DFT results

r2SCAN+rVV10 run on tetragonal Cs4HfSe4 (space group I-42m) finished: principal EFG component V_zz at the Cs site = 5.75 ×10²¹ V/m², η of the EFG at Cs = 0.11, magnitude of the Cs quadrupole coupling constant = 0.477 MHz, highest Cs NQR frequency = 0.102 MHz, principal EFG component V_zz at the Hf site = -1.23 ×10²¹ V/m², η of the EFG at Hf = 0.00
r2SCAN run on orthorhombic CoYZn4 (space group Pmma) finished: D(E_F) = 0.47 per eV per atom
HSE06 run on Na3Mn3USe8 (space group R-3m) finished: calculated bandgap = 0.00 eV
r2SCAN run on monoclinic Al2AuPd8 (space group C2/m) finished: mean imaginary dielectric constant ε₂ due to interband transitions at wavelengths of 800 to 2500 nm = 40
r2SCAN run on MgNiPdAl (space group F-43m) finished: plasma frequency ω_p = 7.29 eV, √⟨v_F²⟩ = 7.88 ×10⁵ m/s, ρ·λ = 7.47 ×10⁻¹⁶ Ω m²
r2SCAN+rVV10 shifted to the HSE06 gap run on monoclinic Rb3Sb2ScTe6 (space group C2/m) finished: zero-frequency electronic refractive index = 3.28, electronic dielectric constant = 10.7, real part of the complex refractive index at 589 nm = 3.81, birefringence in the long-wavelength limit = 0.619, birefringence Δn at 589 nm = 0.810, direct optical absorption onset E_onset at 1 μm⁻¹ = 1.82 eV
r2SCAN run on tetragonal GaSc (space group P4/mmm) finished: intensity reflection coefficient at 450 nm = 54 %, intensity reflection coefficient at 550 nm = 48 %, intensity reflection coefficient at 633 nm = 47 %, intensity reflection coefficient at 650 nm = 47 %
r2SCAN run on hexagonal PSi3Zr5 (space group P6_3/mcm) finished: ρλ along the worst axis = 29.3 ×10⁻¹⁶ Ω m²
r2SCAN run on Pd5AuAs (space group P4/mmm) finished: volume per atom = 16.0 Å3/atom
r2SCAN+rVV10 run on orthorhombic AgBr4Li3 (space group Pmn2_1) finished: electron band mass = 0.41 m0
r2SCAN+U run on cubic MnO6ScSr2 (space group Fm-3m) finished: average QTAIM charge of Sr = 1.63 e, average QTAIM charge of Mn = 2.04 e, average QTAIM charge of Sc = 2.06 e, average QTAIM charge of O = -1.23 e
r2SCAN+rVV10 run on monoclinic In4P6S18 (space group P2_1/c) finished: volume per atom = 22.5 Å3/atom [lab value: volume = 22.39 Å³/atom (diffraction)]
r2SCAN run on tetragonal Cu2NbSi4Zr (space group P4mm) finished: D(E_F) = 0.18 per eV per atom
r2SCAN run on Mg3Ag4Al4 (space group Immm) finished: intensity reflection coefficient at 450 nm = 67 %, intensity reflection coefficient at 550 nm = 72 %, intensity reflection coefficient at 633 nm = 75 %, intensity reflection coefficient at 650 nm = 75 %
r2SCAN+rVV10 run on monoclinic AtFeO2Sb (space group P2_1/m) finished: calculated bandgap = 0.18 eV
r2SCAN+U run on monoclinic AgCrCuF6 (space group C2/c) finished: ΔE to next VB (same spin) = 0.00 eV
r2SCAN run on Pd2CuZn9 (space group P-1) finished: D(E_F) = 0.26 per eV per atom
r2SCAN run on orthorhombic In3Ni (space group Pnma) finished: principal EFG component V_zz at the Ni site = 0.52 ×10²¹ V/m², η of the EFG at Ni = 0.69, magnitude of the Ni quadrupole coupling constant = 2.03 MHz, highest Ni NQR frequency = 1.09 MHz
r2SCAN shifted to the HSE06 gap run on trigonal Np2O9Rb3Sc (space group P-3m1) finished: zero-frequency electronic refractive index = 2.15, electronic dielectric constant = 4.63, real part of the complex refractive index at 589 nm = 2.24, birefringence in the long-wavelength limit = 0.013, birefringence Δn at 589 nm = 0.018, V-number = 16
r2SCAN+rVV10 run on monoclinic Br2Cl3FK6 (space group C2/m) finished: electron band mass = 0.46 m0
r2SCAN run on rhombohedral Cu2STe (space group R3m) finished: copper 3d occupation number per atom = 9.6, centroid of the occupied Cu 3d PDOS (E_F = 0) = -2.73 eV, tellurium 5s occupation number per atom = 1.9, centroid of the occupied Te 5s PDOS (E_F = 0) = -11.49 eV, tellurium 5p occupation number per atom = 4.4, centroid of the occupied Te 5p PDOS (E_F = 0) = -3.02 eV
r2SCAN+rVV10 run on triclinic C15H14O2 (space group P-1) finished: electron band mass = 7.00 m0
r2SCAN shifted to the HSE06 gap run on orthorhombic Ga2Os (space group Fddd) finished: calculated E_onset − E_g = 0.29 eV, direct optical absorption onset E_onset at 10 μm⁻¹ = 1.91 eV, optical absorption coefficient for vertical transitions at a wavelength of 589 nm = 30 per μm, ideal solar cell efficiency for a 0.5 μm thick absorber with direct absorption only = 23.4 %
r2SCAN run on hexagonal C3GaNb2Ti2 (space group P6_3/mmc) finished: elastic tensor component C11 = 414 GPa, elastic tensor component C12 = 97.2 GPa, elastic tensor component C13 = 118 GPa, elastic tensor component C33 = 331 GPa, elastic tensor component C44 = 141 GPa
r2SCAN run on hexagonal Be2Ni3Y (space group P6/mmm) finished: volume per atom = 12.2 Å3/atom
r2SCAN run on wurtzite ZnO (space group P63mc) finished: average Bader volume of Zn = 10.5 Å³, average Bader volume of O = 13.1 Å³
r2SCAN run on orthorhombic Ge4Sr5 (space group Pnma) finished: total magnetic moment per atom = 0.18 μB/atom
r2SCAN+rVV10 run on tetragonal AgMg2Se4Sn (space group I-42m) finished: silver 4d occupation number per atom = 9.8, centroid of the occupied Ag 4d PDOS (E_F = 0) = -4.10 eV, tin 5s occupation number per atom = 1.6, centroid of the occupied Sn 5s PDOS (E_F = 0) = -7.11 eV, tin 5p occupation number per atom = 1.8, selenium 4p occupation number per atom = 5.0
r2SCAN+rVV10 run on cubic BaCl8K6 (space group Fm-3m) finished: principal EFG component V_zz at the K site = 0.031 ×10²¹ V/m², η of the EFG at K = 0.81, magnitude of the K quadrupole coupling constant = 0.045 MHz, highest K NQR frequency = 0.025 MHz, principal EFG component V_zz at the Ba site = 0.00 ×10²¹ V/m²
r2SCAN+rVV10 run on triclinic C12H10Cl2CuN2O5 (space group P-1) finished: ΔH_f = -0.44 eV/atom
r2SCAN run on rhombohedral Co13Fe4Y2 (space group R3m) finished: volume per atom = 12.9 Å3/atom
r2SCAN run on tetragonal Al4AuGa2La (space group P4/mmm) (remark: metallic, and in good metals electrons carry most of the heat) finished: electronic part of the thermal conductivity at 300 K derived from the electrical resistivity via the W–F law = 25 W/(m·K), ratio of bulk to shear moduli (K/G) = 1.71, longitudinal acoustic velocity = 5.09 km/s, shear-wave speed c_s = 2.92 km/s, Debye velocity = 3.25 km/s, T_Debye = 360 K, minimal lattice thermal conductivity (k_min) = 0.84 W/(m·K)